Computed values

[rVV10] monoclinic H2Ba2SOI2 (space group Cm): shear modulus (Hill average) = 9.02 GPa, Young's modulus (Hill average) = 24.36 GPa, Poisson's ratio (Hill average) = 0.350, longitudinal speed of sound in a polycrystal = 2.954 km/s, transverse speed of sound in a polycrystal = 1.417 km/s
[rVV10] hexagonal MoVSe4 (space group P-6m2) (remark: without LO-TO splitting): highest zone-center phonon = 326 cm⁻¹
[DFT-r2SCAN] monoclinic Ga2InPAs2 (space group Cm): hole mass (harmonic mean over directions) = 0.133 m_e, shear modulus (Hill average) = 42.46 GPa, Young's modulus (Hill average) = 106.2 GPa, Poisson's ratio (Hill average) = 0.251, Vickers hardness (empirical estimate) = 6.412 GPa
[DFT (LDA)] BaLaH5 (space group C2/c) (remark: doubtful: it includes the strain energy of another functional's geometry): formation energy = -0.6 eV per atom
[WC] hexagonal gallium arsenide (space group P6_3/mmc) (remark: doubtful): mean Fermi velocity = 8.454 10⁵ m/s
[revTPSS] orthorhombic W2TaNbSi2 (space group Fmm2): density of states within about 0.2 eV of the Fermi level = 0.756 states/eV per atom
[DFT-PBEsol] orthorhombic MgCa3F8 (space group Immm): volume = 14 Å³ per atom
[AM05] orthorhombic IrTi2Si2 (space group Immm): volume = 15 Å³ per atom
[DFT-r2SCAN] triclinic ordered CaAs0.5P3.5 (space group P1): formation energy = -0.6 eV per atom
[DFT-PBEsol] tetragonal ordered In0.5Al0.5Te (space group I4/mcm): formation energy = -0.3 eV per atom
[DFT-HSE06] cubic titanium trialuminide, +4.5% shear strain between [110] and [001] (remark: without LO-TO splitting): highest zone-center phonon = 371 cm⁻¹
[evGW0@r2SCAN] rhombohedral CdBaS2 (space group R-3m): calculated band gap = 4.2 eV
[DFT-HSE06] trigonal InCu2LaO4 (space group P-3m1), -1.5% biaxial strain in the (0001) plane: strain normal to the (0001) plane = 1.051 %
[DFT-PBEsol] tetragonal CoZr2As4 (space group P-4m2): volume = 17 Å³ per atom
[DFT-PBEsol] Sr2RuHgO6 (space group C2/m) (remark: without LO-TO splitting): highest zone-center phonon = 664 cm⁻¹
[DFT-PBEsol] rhombohedral SnMn2CdO6 (space group R3), on the lattice of ZnMn2SnO6: lowest optical phonon at the zone centre (negative if imaginary) = 118.0 cm⁻¹
[DFT-r2SCAN] monoclinic CdPbBaO2Cl2 (space group Cm), on the lattice of SrPbCdO2Cl2: mean distance to the nearest neighbour = 2.377 Å
[PBEsol+D3] RbInO2 (space group R-3m): lowest optical phonon at the zone centre (negative if imaginary) = 81.72 cm⁻¹
[optB88-vdW] tetragonal cadmium cyanamide (space group I-42d): hole mass (harmonic mean over directions) = 1.780 m_e
[PBEsol0] trigonal AlGeP (space group P3m1): calculated smallest direct gap = 2.458 eV
[DFT-PBEsol] orthorhombic Al2NP (space group Pmc2_1): electron effective mass = 0.24 electron masses
[PET-OMat-S (machine-learned potential)] Sc2AlN3 (space group P-3m1), +2.4% biaxial strain in the (0001) plane: volume = 11 Å³ per atom
[DFT-HSE06] cubic lead(II) oxide (space group P2_13), on the lattice of SnO: calculated smallest direct gap = 3.108 eV; vs measured: unstrained PbO (P4/nmm): smallest direct gap 2.84 eV (300 K, optical absorption)
[MACE-MPA-0 (machine-learned potential)] trigonal In3Pd2 (space group P-3m1), -2.4% uniaxial strain along [0001]: energy relative to the unstrained cell = 5.547 meV/atom, uniaxial stress, positive in tension = -3.795 GPa